| formula | space group | case | theory | remark | result | measured |
|---|---|---|---|---|---|---|
| orthorhombic Zn3PSb | Pmm2 | +2.4% biaxial strain in the (001) plane | DFT-PBEsol | doubtful | E_strained − E_unstrained 6.492 meV atom⁻¹ | - |
| rhombohedral Zn5STe4 | R3m | - | PET-MAD-S 1.6 (machine-learned potential) | - | E_form -0.6 eV/atom | - |
| orthorhombic TiGeO4 | Pmn21 | - | DFT-PBE | - | orientationally averaged effective hole mass (harmonic average) 1.764 m₀ | - |
| tetragonal HfZn4SiO8 | I-4 | - | MACE-MPA-0 (machine-learned potential) | - | cell volume per atom 13 Å^3/atom | - |
| K2HCl | P4/mbm | - | HSE06@PBE | - | computed VBM–CBM gap 4.4 eV | - |
| monoclinic ScSb2CoO6 | C2/c | - | PBE+U | - | E_form -2.1 eV/atom | - |
| rhombohedral FeF3 | R-3c | -1.5% biaxial strain in the (0001) plane | DFT-PBE | - | lattice parameter along the a axis 5.338 Å; length of lattice vector c 13.54 Å; density ρ 3.364 g/cm³; avg. NN distance r_NN 1.946 Å; smallest first-neighbour distance of iron 1.946 Å; distance from iron to the furthest atom in its first coordination sphere 1.946 Å | unstrained FeF3 (D0_12, R-3c): density 3.52 g/cm³; unstrained FeF3 (VF3 type, R-3c): a = 5.21, c = 13.32 Å |
| orthorhombic In2La | Imma | - | SevenNet-l3i5 (machine-learned potential) | - | E_form -0.5 eV/atom | - |
| hexagonal AuSe | P63mc | - | DFT (LDA) | doubtful: it includes the strain energy of another functional's geometry | energy relative to the C2/m (form 1) phase 211.8 meV atom⁻¹ | - |
| monoclinic Ge6SSe3Te2 | Pm | - | DFT-PBEsol | - | computed E_g (direct) 0.174 eV | - |
| tetragonal ZrHfCo4Si4 | P4/mmm | +3.6% uniaxial strain along [110] | DFT-r2SCAN | - | cell volume per atom 13 Å^3/atom | - |
| ZrCrN2 | P-3m1 | - | PW91 | not the ground state; doubtful: it includes the strain energy of another functional's geometry | E_form -1.1 eV/atom | - |
| HfZrSnS6 | P3m1 | - | PET-OMAD-S+D3(BJ) (machine-learned potential) | - | elastic stiffness constant C44 17.48 GPa; isotropic Poisson ratio (VRH) 0.234 | - |
| Zr2Sn2S7Se | P3m1 | at 2 GPa | r²SCAN+rVV10 | - | cell volume per atom 22 Å^3/atom | - |
| hexagonal NbWS2Se2 | P-6m2 | - | PBE+D3(BJ) | - | E_form -0.8 eV/atom | - |
| gamma-GeTe | Pnma | - | rev-vdW-DF2 | - | cell volume per atom 27 Å^3/atom | GeTe (Fm-3m): volume 26.81 Å³/atom (diffraction) |
| orthorhombic Al3P2As | Imm2 | - | PET-OMat-S+D3(BJ) (machine-learned potential) | - | E_form -0.5 eV/atom | - |
| trigonal TiSiC2 | P3m1 | +1% biaxial strain in the (0001) plane | GW (G0W0 from PBEsol) | - | computed E_g (direct) 1.804 eV | - |
| orthorhombic MoW2O9 | Cmmm | -1.5% uniaxial strain along [001] | SevenNet-0 (machine-learned potential) | - | cell volume per atom 14 Å^3/atom | - |
| face-centered cubic Ag | - | - | DFT-PBE | - | electronic density of states near the Fermi level (within about 0.2 eV) 0.258 states/eV per atom; mean carrier speed at the Fermi energy 14.43 10⁵ m/s | - |
| tetragonal TaBiPb2O6 | P4/mmm | - | LAK | doubtful: it includes the strain energy of another functional's geometry | E_form -1.8 eV/atom | - |
| rhombohedral KAsF6 | R-3 | on the lattice of RbAsF6 | DFT-PBE | - | avg. NN distance r_NN 1.905 Å; mean distance d_avg of the 6 nearest atoms from the K site 2.730 Å | - |
| β-InSe | - | - | PBE+D3(BJ) | - | compression modulus 27 GPa | InSe (γ, R3m): bulk modulus 24 GPa (single crystal, single-crystal XRD) |
| cubic perovskite SnSrO3 | - | - | DFT-r2SCAN | - | cell volume per atom 13 Å^3/atom | SnSrO3 (Pnma): volume 13.07 Å³/atom (diffraction) |
| Sc2GaAlN4 | P3m1 | - | DFT-PBE | - | electron effective mass 0.30 m₀ | - |
| orthorhombic Ti2AlLiO6 | Pmm2 | - | DFT (LDA) | doubtful | electron effective mass 2.02 m₀ | - |
| orthorhombic NbGeO4 | Cmmm | - | MACE-MPA-0 (machine-learned potential) | - | min. optical phonon freq. at Γ (imag. as negative) 120.0 cm⁻¹ | - |
| Sb2OTe2 | - | 2D sheet, -0.75% biaxial strain in its plane | PBE+D3(BJ) | - | ionization potential (IP) 4.6 eV | - |
| cubic BaZrO3 | Pm-3m | +0.75% uniaxial strain along [001] | rigid-ion Morse (force field) | - | cell volume per atom 15 Å^3/atom | unstrained BaZrO3 (Pm-3m): volume 14.73 Å³/atom (diffraction) |
| orthorhombic Mo3WS8 | Pmm2 | -3% biaxial strain in the (010) plane | MACE-MPA-0+D3(BJ) (machine-learned potential) | - | E_strained − E_unstrained 40.02 meV atom⁻¹; mean in-plane normal stress in the tension-positive convention -12.82 GPa | - |
| trigonal TiZrHf2Se8 | P-3m1 | +1.2% biaxial strain in the (0001) plane | r²SCAN+D3(BJ) | - | E_strained − E_unstrained 2.952 meV atom⁻¹; mean in-plane normal stress in the tension-positive convention 1.671 GPa | - |
| hexagonal ZnS | P63mc | +1.6% biaxial strain in the (0001) plane, other dimensions held | Stillinger-Weber (force field) | - | E_strained − E_unstrained 4.856 meV atom⁻¹; mean in-plane normal stress in the tension-positive convention 2.387 GPa | - |